Calculated properties

In experiments on unstrained Ta2Se (P4/nmm), the volume is 18.67 Å³/atom (diffraction). According to HSE06+D3(BJ), Ta$_{2}$Se (P4/nmm) (+0.8% uniaxial strain parallel to [100]) has a volume of 17.3 Å³ per atom.
At the r2SCAN meta-GGA level, In$_{3}$Ga$_{2}$Al$_{2}$P$_{7}$ (R3m) shows a hole mass (harmonic mean over directions) of 0.261 m_e.
According to optPBE-vdW, TlCl (Cmcm) has a highest zone-centre vibration of the computed cell of 111.8 cm⁻¹.
At the r2SCAN+rVV10 level, AlPd$_{3}$ (R$\bar{3}$m) shows a volume of 14.4 Å³ per atom.
At the HISS level, SrZnTeO$_{5}$ (C2/c) shows a lowest optical phonon at the zone centre (negative if imaginary) of 65.17 cm⁻¹.
At the HISS level, Na2MnGeS4 (I-4) shows a volume of 23.9 Å³ per atom.
According to r2SCAN+SOC, Hf$_{2}$Ge (I4/mcm) (biaxially strained by -2% in the (001) plane) has a volume of 18.6 Å³ per atom.
According to DFT (PBEsol), Cu$_{3}$Ti (Fm$\bar{3}$m) has a bulk modulus of 161 GPa.
At the DD-RSH-CAM level, C$_{2}$Cl$_{4}$S$_{2}$ (P2$_{1}$/c) shows a calculated band gap of 5.93 eV.
At the HSE06 hybrid DFT level, WIr$_{2}$Cu (I4/mmm) shows a density of states within about 0.2 eV of the Fermi level of 0.322 states/eV per atom and a mean Fermi velocity of 7.626 10⁵ m/s.
According to rVV10, ordered GaTe$_{0.25}$Se$_{0.25}$S$_{0.5}$ (Cm) has a lowest optical phonon at the zone centre (negative if imaginary) of 55.64 cm⁻¹.
At the DFT (PBEsol) level, ordered Mg$_{0.5}$Cd$_{0.25}$Zn$_{0.25}$Se$_{0.25}$S$_{0.75}$ (Cm) shows a transverse speed of sound in a polycrystal of 2.305 km/s and an elastic Debye temperature of 271.3 K.
At the r2SCAN meta-GGA level, InAl4N5 (R3m) shows a lowest optical phonon at the zone centre (negative if imaginary) of 83.06 cm⁻¹, a mean lattice thermal conductivity at 300 K of 89.34 W/(m K), a lattice thermal conductivity across the c axis at 300 K of 121.1 W/(m K) and a mean lattice thermal conductivity at 300 K with a single isotope of each element of 89.71 W/(m K).
At the EAM (force field) level, hcp Fe (P63/mmc) (+1.5% biaxial strain in the (11-20) plane) shows a lowest optical phonon at the zone centre (negative if imaginary) of 90.14 cm⁻¹.
At the DFT-LDA level, Sc$_{2}$ZnAl$_{3}$ (R$\bar{3}$m) (biaxially strained by +1.5% in the (0001) plane) shows a density of states within about 0.2 eV of the Fermi level of 0.718 states/eV per atom, an energy relative to the unstrained cell of 5.320 meV/atom and a mean in-plane stress, positive in tension of 3.197 GPa.
At the r2SCAN meta-GGA level, ordered Cd$_{0.6}$Mg$_{0.4}$Se$_{0.2}$Te$_{0.8}$ (I$\bar{4}$m2) (at p = 2 GPa) shows a lattice constant a of 4.507 Å, a lattice constant c of 31.08 Å, a density of 5.129 g/cm³, a mean distance to the nearest neighbour of 2.720 Å, a shortest distance from Se to its first shell of neighbours of 2.586 Å and a longest distance from Se to its first shell of neighbours of 2.586 Å.
At the WC level, BaCa$_{2}$Sb$_{2}$ (P$\bar{3}$m1) shows a mean electron mass of 0.51 electron masses.
In the lab, CoPt (P4/mmm) shows a formation enthalpy of -26.8 kJ/mol (ordered). At the DFT (PBEsol) level, CoPt (Pmma) (remark: not the ground state) shows an energy of formation of -0.02 eV per atom.
At the PBE0-1/3 level, BiSbO3 (Pna21) shows a calculated band gap of 4.69 eV.
At the DFT (PBEsol) level, ordered Cd$_{0.75}$Hg$_{0.25}$SbAs (R3m) (biaxially strained by +4.5% in the (0001) plane) shows a density of states within about 0.4 eV of the Fermi level of 0.403 states/eV per atom and a mean in-plane stress, positive in tension of 2.849 GPa.
According to DFT (PBEsol), Na2ZrO3 (C2/c) has a static permittivity of 7.7.
According to PBEsol+DMFT, Ti$_{3}$Cu$_{2}$Zn (P4/mmm) has a largest lasting moment of a d shell in the paramagnet of 0.636 μB, a largest instantaneous moment of a d shell of 1.754 μB and a mass enhancement of the quasiparticles of 1.516.
According to DFT (PBEsol), PtSe (P4$_{2}$/mmc) has a volume of 21.3 Å³ per atom.
At the HSE06 hybrid DFT level, VZnAl$_{2}$ (I$\bar{4}$m2) shows a bulk modulus of 125 GPa.